DFT results

vdW-DF predicts that the hafnium zirconium vanadium sulfide HfZrVS$_{6}$ (space group R3, no. 146) (remark: doubtful: it includes the strain energy of another functional's geometry) has a heat of formation of -1.51 eV per atom.

DFT (r2SCAN) gives Zr$_{2}$PtPd intermetallic (space group P2$_{1}$/m, no. 11) (on the lattice of Zr2PtNi) (remark: doubtful) a N(E) within ~0.2 eV of E$_{F}$ of 0.422 states/eV per atom.

hybrid DFT (HSE06) predicts that Co4PtFe (space group Pmm2) has a N(E) within ~0.2 eV of E$_{F}$ of 0.290 states/eV per atom, an electron spin polarization in an energy window around E$_{F}$ of -35.15 % and a largest local spin magnetic moment μ$_{spin}$ of 3.358 Bohr magnetons.

rev-vdW-DF2 predicts that the tantalum niobium tungsten selenide Ta$_{2}$NbWSe$_{8}$ (space group Pmm2, no. 25) (+4.5% biaxial strain in the (010) plane) has a mean atomic volume of 23.3 Å³ per atom.

MS-B86bl gives Ga$_{2}$Ir$_{2}$Fe$_{2}$TiZr (space group I222, no. 23) (remark: doubtful: it includes the strain energy of another functional's geometry) a heat of formation of -0.55 eV per atom.

MACE-MPA-0 (machine-learned potential) predicts that Ca2Zr2N5 (space group P4/mmm) (on the lattice of Ba2Zr2N5) has a stiffness matrix element C11 of 58.68 GPa, a stiffness matrix element C12 of 46.03 GPa, a stiffness matrix element C13 of 12.87 GPa, a stiffness matrix element C33 of 48.40 GPa and a stiffness matrix element C44 of -13.84 GPa.

hybrid DFT (HSE06) predicts that Pd$_{6}$Cu$_{2}$Zn intermetallic (space group Fmmm, no. 69) has a N(E) within ~0.2 eV of E$_{F}$ of 0.383 states/eV per atom.

DFT-PBEsol gives Ti4NiCu3 (space group Pmm2) a N(E) within ~0.2 eV of E$_{F}$ of 0.605 states/eV per atom.

rev-vdW-DF2 gives COS (space group R3m) (+2% biaxial strain in the (10-10) plane, other dimensions held) an average in-plane normal stress (+ tensile, − compressive) of 0.379 GPa.

hybrid DFT (HSE06) predicts that the chromium gallium selenide Cr$_{2}$Ga$_{2}$Se$_{5}$ (space group P$\bar{3}$m1, no. 164) has a calculated E$_{gap}$ of 0.00 eV.

DFT-PBEsol gives CoCuAl2 (space group Cmme) a θ$_{D}$ from elastic constants of 567.5 K.

DFT-PBEsol predicts that Al$_{4}$B$_{3}$P$_{7}$ (space group Imm2, no. 44) has a mean atomic volume of 16.2 Å³ per atom.

hybrid DFT (HSE06) predicts that Hf$_{3}$Ru intermetallic (space group Pm$\bar{3}$n, no. 223) (on the lattice of Nb3Ru) has a calculated E$_{gap}$ of 0.00 eV.

DFT-PBEsol predicts that the tantalum sulfide Ta$_{2}$S$_{5}$ (space group Cmmm, no. 65) has a θ$_{D}$ from elastic constants of 318.4 K.

MACE-MPA-0 (machine-learned potential) predicts that CaSrNaKI$_{6}$ (space group R3, no. 146) has a lowest q = 0 optical phonon frequency ν$_{opt}$ (minus sign if imaginary) of 27.67 cm^-1.

DFT-PBEsol predicts that the mercury magnesium sulfide Hg$_{3}$MgS$_{4}$ (space group Amm2, no. 38) has a mean atomic volume of 24.7 Å³ per atom.

DFT-PBEsol gives Ca$_{2}$Pd$_{2}$Sn$_{3}$Pb intermetallic (space group Cm, no. 8) (on the lattice of Ca2Pd2Sn3Ge) a N(E) within ~0.2 eV of E$_{F}$ of 0.353 states/eV per atom.

DFT (r2SCAN) predicts that SrAg2Ga3 (space group P6/mmm) has a heat of formation of -0.29 eV per atom.

PET-OMAD-S (machine-learned potential) predicts that TaNbAl$_{6}$ intermetallic (space group Cmmm, no. 65) has a mean atomic volume of 15.6 Å³ per atom.

DFT (r2SCAN) gives MnCu3Te2Se2 (space group Cmm2) an isotropic aggregate V$_{P}$ of 2.719 km s⁻¹, a S-wave velocity of the polycrystalline material of 1.606 km s⁻¹ and a θ$_{D}$ from elastic constants of 185.6 K.

PET-OMat-S (machine-learned potential) gives Co$_{3}$Ni$_{2}$Cu$_{2}$ intermetallic (space group R3m, no. 160) (remark: without LO-TO splitting) a highest phonon wavenumber at q = 0 (without LO–TO splitting) of 286 cm^-1.

DFT-PBEsol predicts that In3S4 (space group P-43m) has a N(E) within ~0.2 eV of E$_{F}$ of 0.328 states/eV per atom, a Hill shear modulus of 2.57 GPa, a VRH Young's modulus of 7.50 GPa, an energy relative to the Fd$\bar{3}$m phase of 73.18 meV/atom, a ν$_{H}$ of 0.456 and an isotropic aggregate V$_{P}$ of 2.766 km s⁻¹.

DFT (LDA) gives C$_{6}$H$_{12}$N$_{2}$S$_{4}$ (space group P$\bar{1}$, no. 2) (remark: doubtful: the gap is so narrow that the bands may be inverted) a m$_{h}$* (harmonic average over directions) of 1.431 m_0.

DFT-PBEsol gives Cd$_{5}$S$_{3}$Te$_{2}$ (space group Imm2, no. 44) (+0.75% biaxial strain in the (010) plane) a strain energy per atom of 0.601 meV/atom and an average in-plane normal stress (+ tensile, − compressive) of 0.590 GPa.

SOGGA gives Sn$_{3}$Se$_{2}$Te (space group P$\bar{3}$m1, no. 164) (started as P3m1) (remark: doubtful: it includes the strain energy of another functional's geometry) a heat of formation of -0.39 eV per atom.

rev-vdW-DF2 gives Bi3Se4 (space group R-3m) (-2% biaxial strain in the (0001) plane) a N(E) within ~0.2 eV of E$_{F}$ of 0.461 states/eV per atom, a strain energy per atom of 4.542 meV/atom and an average in-plane normal stress (+ tensile, − compressive) of -1.119 GPa.

MACE-MPA-0 (machine-learned potential) gives kesterite copper zinc tin sulphide (at 8 GPa) a mean atomic volume of 18.5 Å³ per atom. As measured, Cu2ZnSnS4 (I-4) at ambient pressure has a volume of 20.02 Å³/atom (293 K, diffraction).

PET-OMat-S (machine-learned potential) predicts that Al$_{4}$Ga$_{2}$N$_{5}$P (space group P3m1, no. 156) (remark: without LO-TO splitting) has a highest phonon wavenumber at q = 0 (without LO–TO splitting) of 795 cm^-1.

PET-OMat-S (machine-learned potential) gives Co$_{2}$Al$_{3}$ intermetallic (space group I4/mmm, no. 139) a Hill shear modulus of 67.77 GPa, a VRH Young's modulus of 175.8 GPa, a stiffness matrix element C11 of 187.3 GPa, a stiffness matrix element C12 of 148.5 GPa, a stiffness matrix element C13 of 110.5 GPa and a stiffness matrix element C33 of 191.4 GPa.

rigid-ion Morse (force field) gives rocksalt burnt lime (space group Fm$\bar{3}$m, no. 225) (-1.2% biaxial strain in the (110) plane) a strain energy per atom of 2.775 meV/atom and an average in-plane normal stress (+ tensile, − compressive) of -2.775 GPa.

HLE17 predicts that SnBr$_{2}$ (tin dibromide) (space group Pnma, no. 62) has a calculated direct band gap of 3.283 eV. When SnBr2 (Pnma) is measured, the band gap is 3.4 eV (powder, 300 K, diffuse reflectance).

HISS predicts that C$_{8}$H$_{12}$ (space group C2/c, no. 15) (remark: doubtful) has a m$_{h}$* (harmonic average over directions) of 4.476 m_0.